Compound	Symmetry	System	Theory	Mean atomic volume [Å³ per atom]	measured
ordered Ni2Ge1.5Si1.5	#187	-	PBEsol	13.7	-
ZrNb3C2N2	P-3m1	P-3m1 order with 12% unlike pairs	SevenNet-l3i5 (machine-learned potential)	11.6	-
Ge3P4	#176	-	LDA	22.4	-
niobium monophosphide	#109	at 7.5 GPa	optB88-vdW	15.6	-
Fe2PtPdNi4	Pmmm	-	PBE	12.4	-
SiC	P63/mmc	-	vdW-DF-C09	8.6	SiC (R3m): volume = 10.35 Å³/atom (diffraction)
Cs2Ge2Cl3Br3	Cm	at 0.5 GPa	PBE	34.1	-
RuCuAl2	P4/mmm	-	SevenNet-0 (machine-learned potential)	13.1	-
ZrHf2S6	#12	+3% biaxial strain in the (001) plane	PBE+D3(BJ)	22.6	-
ordered InAs0.75P0.25	#215	-	r2SCAN	27.6	-
ordered AlAs0.5Sb0.5	#115	-	rSCAN	26.1	-
cubic zinc(II) sulfide	-	at 6 GPa	Stillinger-Weber (force field)	18.8	ZnS (F-43m) at ambient pressure: volume = 19.78 Å³/atom (diffraction)
D022 zirconium trialuminide	#139	-	PET-MAD-S 1.6 (machine-learned potential)	17.4	-
TiPbBa2O6	#25	-2.4% uniaxial strain along [100]	r2SCAN	14.3	-
Al4PAs2Sb	R3m	-	PBE	24.4	-
ordered Sn0.75Ge0.25Se	#6	+1% biaxial strain in the (001) plane	r2SCAN+rVV10	26.7	-
cesium hexaiodostannate(IV)	#225	-2% biaxial strain in the (001) plane	r2SCAN	45.2	unstrained Cs2SnI6 (Fm-3m): volume = 43.67 Å³/atom (293 K, diffraction)
Pb2GaTaN4	P4mm	at 6 GPa	CHGNet 0.3.0 (machine-learned potential)	14.7	-
antifluorite Be2Si	-	+0.5% biaxial strain in the (001) plane	RPBE+D3	12.1	-
Ru3TiO8	#12	-	optB88-vdW	10.7	-
ZrNbSi4	F222	-	PET-OMat-S (machine-learned potential)	15.7	-
Al4GaInN6	#156	at 7.5 GPa	PBEsol	11.0	-
NiCoPtSi6	#107	-	PET-OMat-S (machine-learned potential)	14.1	-
trigonal elemental selenium	-	at 1 GPa	LDA	22.2	Se (P3121) at ambient pressure: volume = 27.26 Å³/atom (diffraction)